DFT results

| compound | symmetry | system | method | remark | result | observed |
|---|---|---|---|---|---|---|
| CdMoO6Te | P-42_1m, no. 113 | two-dimensional crystal, 2-layer stack | PET-MAD-S 1.6+D3(BJ) (machine-learned potential) | - | cleavage energy Ecl 0.60 J m-2 | - |
| (1 0 0)-oriented Al2AsInP2 surface | Imm2, no. 44 | 8.0 Å thick | HSE06@PBE | - | electron affinity (EA) 3.83 eV | - |
| Pt3SSe5 | P31m | sheet, 2 layers | HSE06 hybrid DFT | doubtful | electron affinity (EA) 4.66 eV | - |
| (0 0 1)-oriented rocksalt PbTe surface | - | 16.1 Å thick | PET-OMat-S (machine-learned potential) | - | specific surface energy 0.14 J m-2 | - |
| indium gallium aluminum oxide InGa2AlO6 | Cm, no. 8 | V_Ga× (site 1 of 2), supercell of 30 atoms | DFT (PBE) | - | total spin moment ms of the cell 3 μB; largest local spin magnetic moment μ_spin 0.350 μB | - |
| vanadium oxide VO2 | - | slab model of the (100) surface, thickness ≈ 9 Å, S substituted for the outermost O | r2SCAN meta-GGA | - | net spin moment 0.34 μB per atom | - |
| LiLaVO4 | P4/nmm | (100) surface, 3.8 Å film | DFT (PBE) | - | net spin moment 0.14 μB per atom | - |
| (11-20)-oriented Mg2SSe surface | R3m, no. 160 | 8.3 Å thick | DFT (PBE) | - | specific surface energy 0.48 J m-2 | - |
| rutile (O2Ti) | - | (1 0 0) face, 9.2 Å thick | DFT (PBEsol) | - | ionisation energy 7.71 eV | O2Ti (P42/mnm): ionisation energy = 7.36 eV (single crystal, (001) face, photoelectron spectroscopy) |
| Fe3O4 | Fd-3m | - | DFT (PBEsol) | not the ground state | density of states N(E) averaged over approximately EF ± 0.4 eV 0.871 states/eV per atom; spin polarization ratio near the Fermi energy -92.57 %; largest local spin magnetic moment μ_spin 3.358 μB | ordered moment = 4 μB (powder, for Fe, 298 K, A (tetrahedral) site, room temperature uncertain) |
| titanium tin sulfide TiSnS4 | C2/m, no. 12 | two-dimensional crystal, 2-layer stack | PBE+rVV10L | - | WF 6.35 eV | - |
| (11-20)-oriented Ge2SiSn surface | P3m1, no. 156 | 4.1 Å layer with hydrogen surface passivation | PET-MAD-S 1.6 (machine-learned potential) | - | surface energy γ relative to the bulk crystal and gas-phase H2 0.373 J m-2 | - |
| Ge2Sc2Se5 | P-3m1, no. 164 | two-dimensional crystal, number of layers: 1 | HSE06 hybrid DFT | - | ionisation energy 6.07 eV | - |
| chalcopyrite CuInSe2 | I-42d | (110) surface, 4.2 Å film | DFT (PBEsol) | - | ionisation energy 5.35 eV | CuInSe2 (I-42d): ionisation energy = 5.65 eV (single crystal, (011) face, photoelectron spectroscopy) |
| L12 Fe3Pt | - | - | DFT (PBEsol) | - | density of states N(E) averaged over approximately EF ± 0.4 eV 1.109 states/eV per atom; spin polarization ratio near the Fermi energy -40.74 %; largest local spin magnetic moment μ_spin 2.688 μB | ordered moment = 2.7 μB (Cu3Au type, for Fe, 4.2 K, atomically ordered) |
| (1 0 0)-oriented Ge3SiTi2 surface | C2, no. 5 | 8.7 Å thick | MACE-MPA-0 (machine-learned potential) | - | specific surface energy 1.40 J m-2 | - |
| (10-10)-oriented wurtzite MgTe surface | P6_3mc, no. 186 | 8.0 Å thick | PET-MAD-S 1.6 (machine-learned potential) | - | specific surface energy 0.33 J m-2 | - |
| (0 0 1)-oriented B20 FeSi surface | - | 6.6 Å thick | HSE06 hybrid DFT | - | largest local spin magnetic moment μ_spin 2.742 μB | - |
| Sc2Hf5ZrN2 | Amm2 | - | PET-OMat-S (machine-learned potential) | - | compression modulus 110 GPa | - |
| (0 0 1)-oriented gamma-CuTi surface | P4/nmm, no. 129 | 11.7 Å thick | r2SCAN meta-GGA | - | density of states N(E) averaged over approximately EF ± 0.2 eV 1.045 states/eV per atom | - |
| Sr2AsF | P4/mmm | Te substituting for As, under -3% of biaxial strain in the (001) plane (on the ordered crystal's own axes), 1 in 8 | PET-OMat-S (machine-learned potential) | - | ΔE_sub -0.14 eV | - |
| tungsten phosphide WP | P-6m2, no. 187 | P_W×, 36-atom host supercell, P-rich regime | DFT (PBEsol) | - | ΔEf 2.21 eV | - |
| (11-20)-oriented AgBrClNa surface | R3m, no. 160 | 6.1 Å thick | HSE06@PBE | - | ionisation energy 6.34 eV | - |
| N2Nb3P4Ta3 | C2, no. 5 | - | PET-OMAD-S (machine-learned potential) | - | volume per atom 14.0 A^3/atom | - |